DFT results

We ran rev-vdW-DF2 on Re2O4Cl5 (space group P1) (-0.75% (001) biaxial strain) and found that its volume is 21.6 Å³ per atom. In experiments on unstrained Re2O4Cl5 (P1), the volume is 22.82 Å³/atom (diffraction). When Fe2Co2PtNi (space group Amm2) (+1.2% (010) biaxial strain) is calculated with DFT (PBEsol), the volume is 11.7 Å³ per atom. We ran DFT-LDA on ordered PbSe0.4Te0.6 (space group C2/m) (-0.5% (001) biaxial strain) and found that its volume is 29.9 Å³ per atom. When NbCrCN (space group P3m1) (+3% (11-20) biaxial strain) is calculated with DFT (PBEsol), the volume is 9.9 Å³ per atom. When GeSn3S7Te (space group R3m) is calculated with SevenNet-0 (machine-learned potential), the volume is 24.5 Å³ per atom. We ran DFT (PBEsol) on Ta4C3Si (space group P63/mmc) and found that its volume is 12.2 Å³ per atom. When PtNiTe2 (space group R3m) is calculated with PBE+D3(BJ), the volume is 20.6 Å³ per atom. We ran DFT (PBEsol) on VNb2CN2 (space group P3m1) and found that its volume is 10.1 Å³ per atom. When Bi2FeAlO6 (space group P4/mmm) (under an applied pressure of 4.5 GPa) is calculated with SevenNet-l3i5 (machine-learned potential), the volume is 11.1 Å³ per atom. When cubic perovskite potassium tin triiodide is calculated with DFT-LDA, the volume is 43.6 Å³ per atom. When Fe3CoPt3Ni5 (space group Pmm2) (+3% (001) biaxial strain) is calculated with DFT (PBEsol), the volume is 12.2 Å³ per atom. We ran DFT-LDA on NbS2 (space group R-3m) and found that its volume is 18.5 Å³ per atom. We ran PET-OMAD-S (machine-learned potential) on As3SbSeTe5 (space group Cm) and found that its volume is 27.2 Å³ per atom. We ran PET-OMat-S (machine-learned potential) on CoCu (space group R-3m) and found that its volume is 11.3 Å³ per atom. We ran r2SCAN meta-GGA on HfV2Si6 (space group C222) and found that its volume is 13.7 Å³ per atom. When copper dioxide (CuO2) (space group Cmcm) (under an applied pressure of 10 GPa) is calculated with PBE+D3(BJ), the volume is 8.8 Å³ per atom. In the lab, CuO2 (Fmmm) at ambient pressure shows a volume of 18.93 Å³/atom (diffraction). We ran DFT (PBE) on NaLiTa2O6 (space group R32) and found that its volume is 11.6 Å³ per atom. We ran DFT (PBEsol) on MgSnZn2O4 (space group Pm) and found that its volume is 13.4 Å³ per atom. We ran r2SCAN meta-GGA on ordered W0.5Mo0.5O3 (space group P4/nmm) (under an applied pressure of 10 GPa) and found that its volume is 13.3 Å³ per atom. When TiNbSiGe (space group Pmm2) is calculated with DFT (PBEsol), the volume is 15.5 Å³ per atom. When ordered Si0.5Ge0.5C7 (space group Imm2) (+1.5% (100) biaxial strain) is calculated with CHGNet 0.3.0 (machine-learned potential), the volume is 7.0 Å³ per atom. We ran optB88-vdW on B2 ScAl (space group Pm-3m) (-0.5% (001) biaxial strain) and found that its volume is 19.2 Å³ per atom. When MgZn3O4 (space group P3m1) (+1.6% biaxial strain in the (0001) plane) is calculated with DFT (PBEsol), the volume is 12.0 Å³ per atom. We ran GFN1-xTB (tight binding) on rhombohedral Bi2Se3 (space group R-3m) and found that its volume is 25.7 Å³ per atom. In the lab, Bi2Se3 (R-3m) shows a volume of 28.38 Å³/atom (diffraction).